Calculated properties

r2SCAN+rVV10 predicts that BaTiTa2O8 in P-3m1 (lattice parameters set to BaTiV2O8 values) has a computed smallest valence-to-conduction band gap at the same k-point of 3.489 eV.
HSE06 gives ordered Hg0.4Cd0.6S in R3m (lattice parameters set to Hg2Zn3S5 values) a computed smallest valence-to-conduction band gap at the same k-point of 1.492 eV.
PBEsol predicts that Cs2Hg3Zr2S8 in P-1 has a computed smallest valence-to-conduction band gap at the same k-point of 2.089 eV.
r2SCAN predicts that Na2AsPS4 in P1 (uniaxial strain ∥ [001]: +2%) has a computed smallest valence-to-conduction band gap at the same k-point of 1.815 eV.
sX-LDA gives barium sulphide in R3m (lattice parameters set to SrS values) a computed smallest valence-to-conduction band gap at the same k-point of 2.718 eV. Measurements on unstrained BaS (phase not stated) find a smallest direct gap of 3.94 eV (2 K, at X).
r2SCAN0 predicts that LuAuTe2 in R-3m has a computed smallest valence-to-conduction band gap at the same k-point of 3.104 eV.
LDA predicts that ordered KSe0.5S0.5 in P63mc (under biaxial strain of +3% in the (0001) plane) has a computed smallest valence-to-conduction band gap at the same k-point of 1.184 eV.
HSE06 gives B2PAs in I-42d (+1.6% biaxial strain in the (100) plane, other dimensions held) a computed smallest valence-to-conduction band gap at the same k-point of 2.108 eV.
LDA predicts that YScIn2N4 in P4mm (uniaxial strain ∥ [001]: -3%) has a computed smallest valence-to-conduction band gap at the same k-point of 0.610 eV.
optB88-vdW predicts that Ba2CaZn3O3S3 in R3 (-4.5% biaxial strain parallel to (0001), zero out-of-plane strain) has a computed smallest valence-to-conduction band gap at the same k-point of 2.902 eV.
B3PW91 gives ordered Hg0.6Zn0.4Te in I-4m2 a computed smallest valence-to-conduction band gap at the same k-point of 0.901 eV.
HSE06 gives ordered In0.2Al0.8Sb in R3m a computed smallest valence-to-conduction band gap at the same k-point of 1.482 eV.
HSE06 gives MgZnO2 in Cmmm (+1% biaxial strain in the (001) plane) a computed smallest valence-to-conduction band gap at the same k-point of 3.798 eV. Experimentally, MgZnO2 (alloy, P63mc) has a band gap of 4.5 eV (film).
HSE06 gives ordered Mg0.8Zn0.2S0.8Se0.2 in R3m a computed smallest valence-to-conduction band gap at the same k-point of 3.288 eV.
HSE06 gives HgMg2SSe2 in P3m1 a computed smallest valence-to-conduction band gap at the same k-point of 1.509 eV and a directional harmonic mean hole mass ⟨1/m_h*⟩⁻¹ of 0.340 m_0.
GW (G0W0@HSE06) predicts that antimony tribromide in P-1 (under 3 GPa pressure) has a computed smallest valence-to-conduction band gap at the same k-point of 3.117 eV.